Computed values

formula & symmetry & system & functional & remark & maximum zone-center phonon frequency (no LO-TO splitting) [cm-1] & expt. \\
\hline
CdI2 & - & sheet & SCAN & without LO-TO splitting & 125 & - \\
Nb$_{2}$O$_{5}$ & Pbam & ε_[010] = +0.5%, uniaxial & PBEsol & without LO-TO splitting & 982 & unstrained Nb2O5 (H, P2/m): highest zone-centre phonon = 995 cm⁻¹ (298 K) \\
tetragonal O$_{3}$PbTi & - & using the BaTiO$_{3}$ cell parameters & PBE & without LO-TO splitting & 672 & unstrained O3PbTi (tetragonal perovskite, P4mm): highest zone-centre phonon = 626.8 cm⁻¹ (ceramic, 300 K, unpolarised Raman) \\
alpha-MoB2 & P6/mmm & - & PBEsol & without LO-TO splitting & 870 & - \\
Cu$_{2}$O & R$\bar{3}$m & ε_[1$\bar{1}$00] = +2.4%, uniaxial & PBEsol & without LO-TO splitting & 690 & unstrained Cu2O (cuprite, Pn-3m): highest zone-centre phonon = 605 cm⁻¹ (single crystal, infrared reflectance with Kramers-Kronig transformation) \\
TiSiO4 & P-421m & on the lattice of GeSiO4 & PBE & without LO-TO splitting & 890 & - \\
CoLuRh & Imma & - & PET-OMat-S (machine-learned potential) & without LO-TO splitting & 268 & - \\
CHfNTi & P4/mmm & ε_[001] = +1.6%, uniaxial & r2SCAN & without LO-TO splitting & 608 & - \\
Pb2SnTiO6 & P4mm & - & MACE-MPA-0+D3(BJ) (machine-learned potential) & without LO-TO splitting & 714 & - \\
HfO$_{6}$Sr$_{2}$Ta & I4/m & - & SevenNet-0 (machine-learned potential) & without LO-TO splitting & 670 & - \\
wurtzite InN & P6$_{3}$mc & (0001) in-plane biaxial strain of +0.75% & PBEsol & without LO-TO splitting & 553 & InN (F-43m): highest zone-centre phonon = 457 cm⁻¹ (film, Raman scattering) \\
N$_{3}$NbTa$_{2}$ & P$\bar{6}$2m & - & PET-OMAD-S (machine-learned potential) & without LO-TO splitting & 719 & - \\